Simulation summary

At the GFN1-xTB (tight binding) level, B2NP [P-6m2] (at 2 GPa) (remark: doubtful: it relaxed to a cell whose proportions differ from the given one's by over 8%) shows a volume of 12.1 Å^3/atom.
At the RPBE level, rock-salt LiBr [Fm-3m] shows a volume of 22.4 Å^3/atom. In experiments on it, the volume is 20.81 Å³/atom (diffraction).
According to PET-MAD-S 1.6+D3(BJ) (machine-learned potential), hexagonal AlB5N6 [P-62m] has a volume of 9.6 Å^3/atom.
According to PBE+D3(BJ), tetragonal LaAsO4 [I41/amd] (pressurized to 16 GPa) has a volume of 13.7 Å^3/atom.
According to SCAN, cubic AlAg [Pm-3m] has a volume of 15.9 Å^3/atom. In the lab, AlAg (R-3m) shows a volume of 17.18 Å³/atom (diffraction).
According to DFT (PBE), BaAg2SnSe4 [I222] (+3% uniaxial strain along [001]) has a volume of 29.9 Å^3/atom. In the lab, unstrained BaAg2SnSe4 (I222) shows a volume of 27.81 Å³/atom (298 K, diffraction).
According to DFT (r2SCAN), SrZrN2 [P4/nmm] (at 20 GPa) has a volume of 14.9 Å^3/atom.
According to BLYP, LaSc3N4 [Cmmm] has a volume of 13.8 Å^3/atom.
According to PBE+D3(BJ), trigonal ordered GaTe0.5Se0.5 [P3m1] (P3m1-type order, 10% pairs of dissimilar atoms) has a volume of 27.1 Å^3/atom.
According to PET-OMat-S (machine-learned potential), trigonal CoPt2Ni [P3m1] has a volume of 13.6 Å^3/atom.
According to MACE-MPA-0 (machine-learned potential), rhombohedral perovskite CsGeI3 (biaxially strained by -0.5% in the (11-20) plane) has a volume of 45.8 Å^3/atom. Measurements on unstrained CsGeI3 (R3m) find a volume of 42.79 Å³/atom (293 K, diffraction).
According to PET-OMat-S+D3(BJ) (machine-learned potential), Mg4SSeTe2 [Pm] has a volume of 28.2 Å^3/atom.
According to DFT (PBEsol), tetragonal TlCu4Se3 [P4/mmm] has a volume of 18.6 Å^3/atom.
At the WC level, willemite-II Si3N4 [I-43d] shows a volume of 9.7 Å^3/atom. In the lab, Si3N4 (P63/m) shows a volume of 10.39 Å³/atom (200 K, diffraction).
According to AM05, rhombohedral Ga3Al2N3As2 [R3m] has a volume of 15.4 Å^3/atom.
According to PET-OMat-S (machine-learned potential), zincblende AlN has a volume of 10.7 Å^3/atom. When AlN (P63mc) is measured, the volume is 10.43 Å³/atom (diffraction).